Simulation summary

According to r2SCAN, Y5Rh4Ir in No. 123 has a bulk modulus of 120 GPa.
At the r2SCAN level, Ga2Al2As2O9 in No. 55 shows a bulk modulus of 114 GPa.
According to r2SCAN, H-type La2Si2O7 has a bulk modulus of 81.0 GPa.
According to r2SCAN, Ti3PtO in No. 140 has a bulk modulus of 194 GPa.
According to r2SCAN, Hf4C2Se in No. 166 has a bulk modulus of 160 GPa.
According to r2SCAN, ordered Sn0.5Si0.5PO4 in No. 12 has a bulk modulus of 82.2 GPa.
According to r2SCAN, NbCr2 in No. 194 has a bulk modulus of 219 GPa. In the lab, NbCr2 (Fd-3m) shows a bulk modulus of 229.4 GPa (experiment quoted from Chu et al. 1995).
At the r2SCAN level, Li15Ta16O48 in R3 shows a bulk modulus of 126 GPa.
At the r2SCAN level, SrRh2SnSb in No. 129 shows a bulk modulus of 92.9 GPa.
At the r2SCAN level, Mo15S19 in No. 176 shows a bulk modulus of 54.1 GPa.
At the r2SCAN level, Pb2SmAl3O8 in No. 224 shows a bulk modulus of 108 GPa.
At the r2SCAN level, PbNb5Se8 in No. 12 shows a bulk modulus of 70.3 GPa.
According to r2SCAN, Nd3InS6 in No. 58 has a bulk modulus of 80.4 GPa.
At the r2SCAN level, In2(HPO3)3 in P63/m shows a bulk modulus of 17.5 GPa.
According to r2SCAN, pyrochlore Cd2Ta2O7 has a bulk modulus of 175 GPa.
According to r2SCAN, HfSi2O6 in C2/c has a bulk modulus of 105 GPa.
According to r2SCAN, BiBO3 in P2/c has a bulk modulus of 73.9 GPa.
According to r2SCAN, SbO(AsO4) in No. 19 has a bulk modulus of 64.7 GPa.
According to r2SCAN, La2Ir3AuAs4 in No. 115 has a bulk modulus of 144 GPa.
According to r2SCAN, Mo3Se3I in No. 148 has a bulk modulus of 42.2 GPa.
According to r2SCAN, paraelectric SrBi2Ta2O9 in No. 139 has a bulk modulus of 128 GPa.
At the r2SCAN level, ScZr2Zn in No. 99 shows a bulk modulus of 80.0 GPa.
According to r2SCAN+rVV10, C9H3DyO6 in No. 95 has a bulk modulus of 25.7 GPa.
According to r2SCAN+rVV10, Al5Sb3Se3 in No. 25 has a bulk modulus of 39.7 GPa.